Calculated properties

Calculations on KYS2 (space group R-3m) (under biaxial strain of +3% in the (0001) plane) with r²SCAN yield an εs of 11.9.
With GGA-PBEsol, we obtain for wurtzite beryllium oxide (uniaxially strained by +1.5% along [0001]) an εs of 7.2. As measured, unstrained BeO (P63mc) has a static permittivity of 6.7 (ceramic).
Calculations on MgZnO2 (space group P-4m2) (under +1.8% shear between [100] and [001]) with LDA yield an εs of 7.0.
Calculations on hafnium oxide (space group P4_2/nmc) with LDA (remark: doubtful) yield an εs of 45.4. Experiment gives HfO2 (phase not stated) a static permittivity of 25 (298 K).
With GGA-PBEsol, we obtain for ZrTi3O8 (space group C222) (remark: doubtful) an εs of 94.4.
Calculations on lanthanum yttrium oxide (space group P3m1) (at 7.5 GPa) with GGA-PBEsol yield an εs of 18.6. Measurements on LaYO3 (Pnma) find a static permittivity of 29 (film, La2O3 and Y2O3 combined 1:1).
Calculations on monoclinic KO3Cl (space group P2_1/m) (under +2.25% shear between [100] and [010]) with GGA-PBEsol yield an εs of 5.1. As measured, unstrained KO3Cl (P21/m) has a static permittivity of 5.1 (295 K, dielectric measurement at 2 MHz).
With GGA-PBEsol, we obtain for anatase-type tin dioxide an εs of 9.6. In experiments on SnO2 (cassiterite, P42/mnm), the static permittivity is 14 (natural mineral grains).
With PBE+D3, we obtain for aluminum phosphide (space group F-43m) (lattice fixed to that of AlAs) an εs of 11.1. When unstrained AlP (F-43m) is measured, the static permittivity is 9.8 (compilation).
Calculations on Mg3S2Se (space group P-3m1) (under biaxial strain of +2% in the (11-20) plane) with LDA yield an εs of 17.0.
Calculations on tetragonal silicon disulfide (under biaxial strain of +0.8% in the (001) plane) with GGA-PBE yield an εs of 7.4.
Calculations on GaAlN2 (space group P3m1) (under biaxial strain of +2.4% in the (0001) plane) with GGA-PBEsol yield an εs of 10.0.
Calculations on ScGaN2 (space group R-3m) with GGA-PBEsol yield an εs of 45.4.
Calculations on Ca6TiO8 (space group Fm-3m) with GGA-PBEsol yield an εs of 16.2.
With GGA-PBEsol, we obtain for HZO (space group Cmmm) (uniaxially strained by -1.6% along [001]) an εs of 28.9. Measurements on Hf0.5Zr0.5O2 (alloy, Pca21) find a static permittivity of 36 (10 nm film, 1 kHz, zero bias, oxygen-rich (10 s ozone dose), ferroelectric, small-signal capacitance).
Calculations on GaAlP2 (space group P-4m2) (under biaxial strain of -2.4% in the (100) plane) with GGA-PBEsol (remark: doubtful) yield an εs of 11.4.